Computed values

With r²SCAN, we obtain for a (110)-cut slab of ScAuZnAl (about 9 Å thick, with Li for the outermost Zn) a WF of 3.26 eV.

With r²SCAN, we obtain for a Nb dopant on a Bi site (site 1 of 2) in BiTaO4 (P-1) (1 in 4) a substitution energy of -1.48 eV.

With PBEsol, we obtain for a (010)-oriented Pb3SSeTe surface (P21/m) (8.7 Å film) a surface energy γ of 0.30 J/m².

With PBEsol, we obtain for Ti6C3N2 (C2/m) a Debye temperature from elastic constants of 875.3 K.

Calculations on a (11-20)-oriented TiNb3C3 surface (R3m) (7.7 Å film) with PBEsol yield a surface energy γ of 3.43 J/m².

Calculations on an In dopant on a Si site (site 2 of 5) in SnSi5 (Cmc21) (1 in 30) with OFR2 (remark: doubtful: it includes the strain energy of another functional's geometry) yield a substitution energy of 0.71 eV.

Calculations on the (001) surface of CsAgCl2 (Cmcm) (8.3 Å film) with HSE06 yield a computed electronic band gap of 4.14 eV. When CsAgCl2 (Cmcm) is measured, the optical gap is 4.38 eV (powder, indirect, microcrystals grown with NaCl additive (Na/Ag = 0.5), Tauc plot).

With r²SCAN, we obtain for a (100)-oriented WCo2Pt surface (I-4m2) (5.5 Å film) a surface energy γ of 2.94 J/m².

With r²SCAN, we obtain for ZrV2SnSe8 (C2) (remark: doubtful: it includes the strain energy of another functional's geometry) a ΔHf of -0.85 eV/atom.

With mBEEF, we obtain for a neutral Al-on-Si antisite in Co2Al3Si (Fd-3m) (24-atom cell, from the pure elements) (remark: doubtful: it includes the strain energy of another functional's geometry) a defect formation energy of -0.09 eV.

Calculations on a Cl dopant on an O site (next to 2 Ca and 3 Ti) in CaTi2O4 (Cmcm) (1 in 24) with HSE06 yield a substitution energy of 4.93 eV.

Calculations on Ti2WCo3AlGe2 (Pm) with PBEsol yield a ΔHf of -0.38 eV/atom.

Calculations on a neutral Ag vacancy defect in AuAg2In (I4/mmm) (36-atom cell) with r²SCAN yield an average displacement of first-nearest-neighbor atoms away from the defect site of -0.049 Å and a maximum atomic displacement in the host lattice of 0.094 Å.

With r²SCAN, we obtain for a (100)-cut slab of LaAg2Zn2 (about 8 Å thick (on the ordered crystal's own axes), with Hg for the outermost Ag) (remark: doubtful) a density of states N(E) averaged over approximately EF ± 0.2 eV of 0.652 states/eV per atom.

With mBEEF, we obtain for the (001) surface of ZrNbSb (I4/mmm) (7.4 Å film) (remark: doubtful: it includes the strain energy of another functional's geometry) a surface energy γ of 0.93 J/m².

With r²SCAN, we obtain for a (001)-oriented Ca2ScO3 surface (Immm) (9.9 Å film) a WF of 3.41 eV.

Calculations on As substituting for Ge in La4GeTe3 (Cmmm) (1 in 4) with PBEsol yield a density of states N(E) averaged over approximately EF ± 0.4 eV of 0.492 states/eV per atom.

Calculations on a neutral Sc vacancy (8-fold site) in Sc4Pt3Ga (R-3m) (32-atom cell) with r²SCAN yield a density of states N(E) averaged over approximately EF ± 0.4 eV of 0.577 states/eV per atom.

With HISS, we obtain for W9Sn2Pt16 (C2) (far pair) a density of states N(E) averaged over approximately EF ± 0.4 eV of 0.446 states/eV per atom.

With PBEsol, we obtain for Rb2AgNbSe4 (Fddd) a cell parameter a of 5.997 Å, a b lattice parameter of 13.82 Å, a c-axis lattice parameter of 24.10 Å, a calculated density of 4.574 g/cc, a mean nearest-neighbour (NN) spacing of 2.709 Å and a minimum distance between any two atoms of 2.416 Å. Experiment gives it a = 6.085, b = 13.92, c = 24.33 Å (diffraction, on the paper's own axes).

With r²SCAN, we obtain for a neutral C self-interstitial in W2Cr2CN3 (P-6m2) (32-atom cell, from the pure elements) a defect formation energy of 3.61 eV.

Calculations on a neutral As vacancy defect (site 3 of 3) in GaAl5PAs5 (R3) (24-atom cell, from the pure elements) with LDA (remark: doubtful: it includes the strain energy of another functional's geometry) yield a defect formation energy of 4.08 eV.

With r²SCAN, we obtain for a (100)-oriented BaAu3Si surface (I4mm) (9.3 Å film) a surface energy γ of 0.72 J/m².

Calculations on a Pd dopant on an Al site in D03 Cu3Al (1 in 8) with HSE06 (remark: doubtful) yield a substitution energy of 0.36 eV.

Calculations on Sc4GaN5 (Immm) with LDA yield a computed electronic band gap of 0.30 eV.

With PBEsol, we obtain for RhCu4Al5 (P4/m) a cell volume per atom of 12.9 Å3/atom.

With PBEsol, we obtain for a (100)-oriented CaPtSiGe2 surface (I4mm) (17.4 Å film) a surface energy γ of 0.88 J/m².

With HSE06, we obtain for a C dopant on a N site in MgTaN2 (I41/amd) (1 in 16) a substitution energy of 1.97 eV.

Calculations on a Zn dopant on a Ga site (site 1 of 2) in Ga3AlN2P2 (Amm2) (1 in 18) with PBEsol yield a substitution energy of 0.70 eV.

Calculations on an In dopant on a Ga site (site 3 of 7) in Ga7P5Sb2 (Cm) (1 in 21) with MACE-MPA-0 (machine-learned potential) yield a substitution energy of 0.25 eV.

Calculations on a (010)-oriented SnSi3CGe3 surface (Amm2) (16.5 Å film) with PBEsol yield a mean nearest-neighbour (NN) spacing of 2.222 Å, a vertical distance between the film's topmost and bottommost nuclei of 16.92 Å and a minimum distance between any two atoms of 1.907 Å.

With PBEsol, we obtain for Sr4CrMoO8 (Cmmm) a net spin moment of 0.14 μB/atom.